compound  space group  system  theory  remark  result  lab value
Pd₇Ti  Fm-3m, #225  under 3 GPa  HSE06  -  calculated VBM–CBM gap 0.00 eV  -
TiAg₂K₂S₄  C2, #5  -  r²SCAN  -  cell volume per atom 25.9 A^3/atom  -
Mo₇V  P4/mmm, #123  -  r²SCAN  -  unit-cell edge length a 4.431 angstrom; length of lattice vector c 6.271 angstrom; density ρ 9.747 g/cm^3; mean nearest-neighbour (NN) spacing 2.710 angstrom  -
TiCaSeO₆  P-31m, #162  -  vdW-DF  doubtful: a missing or small moment may come from starting with too little spin, or none  density of states within about 0.4 eV of the Fermi energy 0.634 states/eV per atom; largest on-site spin moment 0.000 μ_B  -
C4Te6  P21/c  -  HSE06+D3(BJ)  -  calculated VBM–CBM gap 0.94 eV  -
PdMn  P4/mmm, #123  under 3 GPa  HSE06  not the ground state  cell volume per atom 15.2 A^3/atom  PdMn (P4/mmm) at ambient pressure: volume 14.84 Å³/atom (diffraction)
WHf₂In₄O₁₂  P1, #1  -  r²SCAN  -  calculated VBM–CBM gap 0.00 eV  -
Sn₄CaSrO₁₀  P1, #1  -  HSE06  -  E_form -2.03 eV per atom  -
Pt₃RuY₂Si₄  P-4m2, #115  -  vdW-DF-C09  doubtful: it includes the strain energy of another functional's geometry  E_form -1.08 eV per atom  -
Al₃NiRu₂  P4/mmm, #123  -1.6% axial strain in the [001] direction  PBEsol  -  density of states within about 0.2 eV of the Fermi energy 0.581 states/eV per atom; elastic strain energy 2.904 meV/atom; uniaxial stress (tension positive) -4.188 GPa  -
Al₃In₃As₄P₂  Cm, #8  under 2 GPa  r²SCAN  -  electron effective mass m* 0.19 m_e  -
Sr2HgGe  Fm-3m  -  PBEsol  doubtful  extinction coefficient k at 589 nm 3.773; extinction coefficient k at 193 nm 1.589  -
CoGaInScO₆  R3, #146  -  LDA  doubtful  hole eff. mass (directional harmonic avg.) 4.897 m_e  -
fcc Fe  Fm-3m  -1.5% uniaxial strain along [110]  r²SCAN  -  density ρ 7.575 g/cm^3; mean nearest-neighbour (NN) spacing 2.446 angstrom; longest Fe–X distance (X = first-shell neighbor) 2.644 angstrom; average lateral strain 1.430 %  unstrained Fe (γ, fcc, Fm-3m): density 7.65 g/cm³ (high-temperature phase)
Cr2VNb2N5  P1  P1 order  MACE-MPA-0 (machine-learned potential)  -  polycrystalline transverse sound velocity 3.269 km/s; Debye temperature ΘD from the average sound velocity 514.4 K  -
In₄Sb₂Se₉  Cm, #8  -  rev-vdW-DF2  -  cell volume per atom 26.2 A^3/atom  -
NbTiLu₂O₇  Cm, #8  -  r²SCAN  -  largest on-site spin moment 0.470 μ_B  -
C4H7BrINS2  Cc  -  HSE06  -  calculated VBM–CBM gap 3.60 eV  -
H₂Ca₂O₃  P-3m1, #164  -  HSE06  -  calculated direct band gap 5.497 eV  -
C8H4Cl2N2  C2/c  at 4 GPa  rVV10  -  calculated direct band gap 2.232 eV  -
Sc₄S₂SeTe₃  Imm2, #44  -  r²SCAN  -  density of states within about 0.2 eV of the Fermi energy 0.419 states/eV per atom  -
Sn₆CuCo  R-3, #148  -  SevenNet-0 (machine-learned potential)  -  cell volume per atom 23.7 A^3/atom  -
InNi₂Co₂U  C222₁, #20  -  SevenNet-0 (machine-learned potential)  -  E_form -0.17 eV per atom  -
CrLaCl₂F₄  I4/mmm, #139  alternating spin-up and spin-down (101) planes  PBEsol  -  total magnetic moment per atom 0.00 Bohr magnetons per atom  -
Si₂H₇NS  Cc, #9  +1.5% biaxial strain in (001), no Poisson relaxation  rVV10  -  elastic strain energy 0.660 meV/atom; average in-plane stress (tensile positive) 0.461 GPa  -
W₃Ta₅  R32, #155  +1% axial strain in the [0001] direction  EAM (force field)  -  elastic strain energy 0.936 meV/atom; uniaxial stress (tension positive) 1.728 GPa  -
cadmium diarsenide  I4₁22, #98  biaxially strained by -1.6% in the (100) plane  r²SCAN  -  calculated direct band gap 1.228 eV  -
CsCr5Se8  C2/m  at 0.5 GPa  HSE06  -  total magnetic moment per atom 1.07 Bohr magnetons per atom  -
IrCoV₂Si₂  P-4m2, #115  -  HSE06  -  E_form -0.62 eV per atom  -
GeC  P-4m2  -  PET-OMat-S (machine-learned potential)  doubtful: it relaxed to a cell whose proportions differ from the given one's by over 8%  E_form 0.96 eV per atom  -
C₂HgN₂O₂  Cmce, #64  -  HSE06+D3  -  calculated direct band gap 5.068 eV  optical gap 4.4 eV (optical measurement)
Al₂In₂Cu₄S₆TeSe  P1, #1  -  HSE06  -  unit-cell edge length a 6.755 angstrom; b lattice parameter 6.818 angstrom; length of lattice vector c 7.865 angstrom; density ρ 4.541 g/cm^3; mean nearest-neighbour (NN) spacing 2.341 angstrom; shortest center-to-vertex distance in the S coordination polyhedron 2.267 angstrom  -